hexagonal Sc2S (space group P63mc), N dopant on a S site, 1-in-8 replacement by r2SCAN+D3(BJ)-ATM (remark: doubtful: the average over energy may be far from the value at the Fermi level itself, and can even change the other way) => D(E) averaged from about 0.4 eV below to about 0.4 eV above E_F 0.831 states/eV per atom
trigonal Ti3MoAl2 (space group P-3m1) by DFT-r2SCAN => D(E) averaged from about 0.4 eV below to about 0.4 eV above E_F 0.509 states/eV per atom
Sc3RuGa2Al3 (space group P31m), Zn substituting for Ga, 1 in 6 by DFT-PBEsol => D(E) averaged from about 0.4 eV below to about 0.4 eV above E_F 0.614 states/eV per atom
trigonal Hf2TaS4Te2 (space group P3m1), Sb dopant on a Ta site, 1-in-4 replacement by rVV10 => D(E) averaged from about 0.4 eV below to about 0.4 eV above E_F 0.333 states/eV per atom
trigonal YNi3AuB (space group P-31m), Ga dopant on a B site, 1-in-6 replacement by HSE03 => D(E) averaged from about 0.4 eV below to about 0.4 eV above E_F 0.364 states/eV per atom
tetragonal Cu2AsO4 (space group I41/amd), P dopant on an As site, 1-in-4 replacement by DFT-PBEsol => D(E) averaged from about 0.4 eV below to about 0.4 eV above E_F 0.336 states/eV per atom, spin polarization around the Fermi energy -67.58 %, net μ_spin per cell 3.984 Bohr magnetons, maximum local spin moment 0.363 Bohr magnetons
AgGaTe2 (space group R3m), Sb substituting for Te (next to 1 Ag and 3 Ga), 1 in 14 by DFT-PBEsol => D(E) averaged from about 0.4 eV below to about 0.4 eV above E_F 0.231 states/eV per atom
rhombohedral Mg2Fe3P (space group R-3m), In dopant on a Mg site, with 12.5% indium by DFT-r2SCAN (remark: not the ground state) => D(E) averaged from about 0.4 eV below to about 0.4 eV above E_F 0.591 states/eV per atom, spin polarization around the Fermi energy -37.32 %, net μ_spin per cell 22.71 Bohr magnetons, maximum local spin moment 2.157 Bohr magnetons
orthorhombic LiCu6Al (space group Amm2) by DFT-r2SCAN => D(E) averaged from about 0.4 eV below to about 0.4 eV above E_F 0.252 states/eV per atom
tetragonal Mn2Ga3 (space group P4/m), Zn dopant on a Ga site (next to 8 Ga and 4 Mn), 1-in-18 replacement by DFT-HSE06 => D(E) averaged from about 0.4 eV below to about 0.4 eV above E_F 0.380 states/eV per atom, spin polarization around the Fermi energy -23.78 %, net μ_spin per cell 44.02 Bohr magnetons, maximum local spin moment 3.915 Bohr magnetons
tetragonal Sr2MgZn4Si3 (space group P-4m2) by r2SCAN+SOC => D(E) averaged from about 0.4 eV below to about 0.4 eV above E_F 0.232 states/eV per atom
orthorhombic CaV2O4 (space group Cmcm) by DFT-PBEsol (remark: doubtful: it relaxed to a cell whose proportions differ from the given one's by over 8%) => D(E) averaged from about 0.4 eV below to about 0.4 eV above E_F 0.427 states/eV per atom, spin polarization around the Fermi energy 15.88 %, maximum local spin moment 0.373 Bohr magnetons [experiment: CaV2O4 (monoclinic distorted CaFe2O4-type, P21/c): ordered moment = 0.97 μB (single crystal, for V, 6 K, single-crystal neutron diffraction)]
Pd2Pt3Ni2 (space group Fmm2) by DFT-r2SCAN => D(E) averaged from about 0.4 eV below to about 0.4 eV above E_F 1.187 states/eV per atom, spin polarization around the Fermi energy -35.45 %, maximum local spin moment 0.892 Bohr magnetons
monoclinic Ta2NbW3 (space group C2/m), Hf dopant on a Ta site (site 2 of 3), 1-in-12 replacement by rMS-RPBEl => D(E) averaged from about 0.4 eV below to about 0.4 eV above E_F 0.768 states/eV per atom
monoclinic Ta3W3B4 (space group Cm), N dopant on a B site (site 1 of 3), 1-in-12 replacement by DFT-PBEsol => D(E) averaged from about 0.4 eV below to about 0.4 eV above E_F 0.353 states/eV per atom
hexagonal Mg4LaCu (space group P-62m), neutral Mg-on-La antisite defect, calculated in a cell of 54 atoms by DFT-r2SCAN => D(E) averaged from about 0.4 eV below to about 0.4 eV above E_F 0.577 states/eV per atom